First-principles data

compound, space group, system, method, result, measured
vulcanite (CuTe), "Pmmn, #59", -, PBE+D3(BJ), cell parameter a 3.131 Å; cell length b 3.998 Å; c 6.783 Å; density 7.476 g cm⁻³; mean nearest-neighbor separation 2.586 Å; mean interlayer spacing ⟨d⟩ 6.783 Å, "a = 3.154, b = 4.093, c = 6.962 Å (vulcanite, orthorhombic Pmmn, on the paper's own axes), density = 7.09 g/cm³ (orthorhombic, 298 K)"
CeLaH4, "R-3m, #166", "neutral cerium-on-lanthanum antisite, 24-site supercell", DFT (PBEsol), total magnetic moment per cell 4.103 μB; maximum site-projected spin moment 0.744 μB, -